| Compound | Space group | Case | expt. | Functional | Remark | Result |
|---|---|---|---|---|---|---|
| Al2BaO9Sr2Zr | P-3m1 | (0001) in-plane biaxial strain of -0.5% | - | DFT-r2SCAN | - | average volume per atom 12 Å3/atom |
| CdHg2MgSe4 | P3m1 | - | - | PET-OMAD-S+D3(BJ) (machine-learned potential) | - | bulk modulus K 53 GPa |
| As4Ga5Sb | I-4 | - | - | DFT-r2SCAN | without LO-TO splitting | highest Γ-point phonon frequency 261 1/cm |
| ε-InSe | P-6m2 | +3.38% [1-100]/[0001] shear strain | unstrained InSe (P-6m2): highest zone-centre phonon 226 cm⁻¹ (Raman scattering) | DFT (LDA) | without LO-TO splitting | highest Γ-point phonon frequency 231 1/cm |
| YCuNiB2C | I-4m2 | - | - | N12 | - | formation enthalpy -0.4 eV per atom |
| AuIn | I41/amd | - | - | r2SCAN+D3(BJ)-ATM | - | average volume per atom 20 Å3/atom |
| CsScTe2 | R-3m | - | - | DFT-HSE06 | - | calculated E_g^dir 2.199 eV |
| Rb2HfCl6 | P-3m1 | - | - | DFT-r2SCAN | doubtful | harmonic mean of the directional hole effective masses 1.770 m₀ |
| BCd2Cl2O3Rb | R32 | - | - | SevenNet-l3i5 (machine-learned potential) | - | formation enthalpy -1.7 eV per atom |
| AlGaIn2S4 | I-42m | - | - | DFT-r2SCAN | - | formation enthalpy -0.9 eV per atom |
| O2Si | Pna21 | - | - | PET-OMAD-S (machine-learned potential) | - | softest optical mode frequency at q = 0 (negative if unstable) 94.40 1/cm |
| Br3I2In4Tl | C2/m | - | - | DFT-r2SCAN | - | mean separation ⟨d⟩ between thallium and its 6 closest neighbors 3.454 Å; mean separation ⟨d⟩ between indium and its 6 closest neighbors 3.410 Å |
| Ca2MnN2 | C2/m | - | - | DFT-PBEsol | not the ground state | total magnetic moment per atom 0.2 μB/atom |
| Ag2BeGeSe4 | I-4 | - | - | DFT-PBEsol | - | calculated E_g^dir 0.568 eV |
| PdTa3 | Cmmm | - | - | PET-OMat-S (machine-learned potential) | without LO-TO splitting | highest Γ-point phonon frequency 173 1/cm |
| AgSeSrTe2Y | Cmcm | - | - | HLE16 | - | harmonic mean of the directional hole effective masses 0.523 m₀ |
| Mo2NbTa | Fm-3m | - | - | SevenNet-l3i5 (machine-learned potential) | - | average volume per atom 17 Å3/atom |
| B4Ba2CoIr2Rh | C222 | - | - | DFT-PBEsol | doubtful: it relaxed to a cell whose proportions differ from the given one's by over 8% | N(E) within ~0.4 eV of E_F 0.320 states/eV per atom; G_Hill 60.67 GPa; E_VRH 152.8 GPa; maximum zone-centre vibrational frequency of the computational cell 729.8 1/cm; energy relative to the composition-weighted average of BaIrRhB2 and BaIrCoB2 in their I-4m2 forms 4.464 meV per atom; ν_VRH 0.259 |
| O6PdSr2Zr | Fm-3m | - | - | DFT-r2SCAN | - | D_calc 5.983 g/cm³; ⟨d_NN⟩ 2.154 Å; lattice parameter a 8.044 Å; mean separation ⟨d⟩ between strontium and its 12 closest neighbors 2.844 Å |
| Cd4MgTe5 | R3m | - | - | DFT-PBEsol | - | bulk modulus K 40 GPa |
| BGaNP | Pmc21 | - | - | RPA@r2SCAN | - | formation enthalpy -0.4 eV per atom |
| Sr2Sc2O5 | C2/m | at 2.5 GPa | - | B1WC | - | calculated E_gap 4.7 eV |
| B2 AlPd | Pm-3m | +3.38% [110]/[001] shear strain | - | DFT-HSE06 | - | calculated E_gap 0.0 eV |
| CuNi2Sc3 | P4/mmm | - | - | DFT-PBEsol | without LO-TO splitting | highest Γ-point phonon frequency 267 1/cm |